compound	symmetry	case	theory	remark	result	measured
In2PI	P-6m2	-	LDA (VWN)	-	direction-averaged hole mass mh (harmonic mean) 5.076 mₑ	-
GeSi₁₁	#8	+1.2% isotropic strain within the (001) plane	Tersoff (force field)	-	atomic volume 20.5 Å3/atom	-
pyrochlore La2Ti2O7	Fd-3m	-	PBEsol	-	lowest optical-branch frequency at the BZ center (negative for an imaginary mode) -81.33 cm^-1	-
Pb₃Ti₂O₇	#139	-	MACE-MPA-0 (machine-learned potential)	without LO-TO splitting	maximum zone-center phonon frequency (no LO-TO splitting) 629 cm^-1	-
ordered Mg₀.₂₅Zn₀.₇₅O	#8	-	HSE06@PBE	-	calculated bandgap 3.20 eV	Mg0.25Zn0.75O (alloy, P63mc): band gap = 3.83 eV (film, optical absorption)
ordered Al₀.₂Sc₀.₈N	#166	-1% isotropic strain within the (0001) plane	r2SCAN	-	strain component in the direction normal to (0001) 0.387 %	-
Y₂NClI₂	#115	-	HSE06@PBE	-	calculated bandgap 1.59 eV	-
EuCo₃Ag₂	#191	-	PBEsol	-	maximum atom-resolved spin moment 6.351 μ_B	-
SiC (silicon carbide)	#187	-	MS2	doubtful: it includes the strain energy of another functional's geometry	ΔE relative to Cm 500.6 meV per atom	-
NiC6	P6/mmm	-	PBEsol	without LO-TO splitting	maximum zone-center phonon frequency (no LO-TO splitting) 1489 cm^-1	-
RbSrLaTeO₆	#216	under 1.5 GPa pressure	PET-OMat-S (machine-learned potential)	-	atomic volume 15.8 Å3/atom	-
SnGeHf₂O₈	#35	-	PBE	-	atomic volume 12.0 Å3/atom	-
RuIr	P-6m2	-2.4% biaxial strain in the (0001) plane	CHGNet 0.3.0 (machine-learned potential)	-	atomic volume 14.0 Å3/atom	-
Ag₂NiO₂	#166	-	RPBE	-	calculated bandgap 0.00 eV	Ag2NiO2 (C2/m): band gap = 0 eV (a metal, no gap)
hcp tantalum metal	#194	-	AM05	-	atomic volume 18.1 Å3/atom	Ta (P-421m): volume = 18.41 Å³/atom (diffraction)
Ga3PAs2	Cm	Cm order	HSE06@PBE	-	calculated bandgap 1.67 eV	-
SnSi3C4	P-43m	-3.6% uniaxial strain along [111]	GFN1-xTB (tight binding)	-	atomic volume 11.4 Å3/atom	-
Ba3SnTa2O9	P-3m1	-	LDA	-	calculated bandgap 1.48 eV	-
B1 cesium iodide	-	-	PBE+D3(BJ)	without LO-TO splitting	maximum zone-center phonon frequency (no LO-TO splitting) 63 cm^-1	CsI (Pm-3m): highest zone-centre phonon = 63.71 cm⁻¹ (measured phonon dispersion)
ScCo₆InN₂	#123	-	PET-OMat-S (machine-learned potential)	-	atomic volume 11.4 Å3/atom	-
KLaCrO3	Imm2	on the lattice of KYCrO3	r2SCAN	-	electronic density of states near the Fermi level (within about 0.2 eV) 0.277 states/eV per atom; spin polarization around the Fermi energy 35.13 %; maximum atom-resolved spin moment 2.395 μ_B	-
ordered Zr₀.₂₅Ti₀.₇₅Si	#11	-	r2SCAN	-	cell parameter a 6.649 angstrom; lattice parameter b 3.676 angstrom; cell parameter along the c axis 10.17 angstrom; mass per unit volume 4.637 g/cm3; average nearest-neighbor distance ⟨dNN⟩ 2.503 angstrom; lattice parameter β (conventional cell) 90.65 degrees	-
Pb2ZrTiO6	Amm2	-	PBE	-	cell parameter a 4.026 angstrom; lattice parameter b 8.028 angstrom; cell parameter along the c axis 8.880 angstrom; mass per unit volume 7.515 g/cm3; average nearest-neighbor distance ⟨dNN⟩ 2.039 angstrom	-
InNa3O2	Pmmm	-	SevenNet-0 (machine-learned potential)	-	Debye temperature from elastic constants 302.5 K	-